First-principles data

c-boron nitride
functional: PBE0@PBE
calculated minimum direct band gap: 11.33 eV
lab value: BN (hexagonal (layered), P63/mmc): smallest direct gap = 6.42 eV (film, 300 K, photocurrent excitation spectroscopy)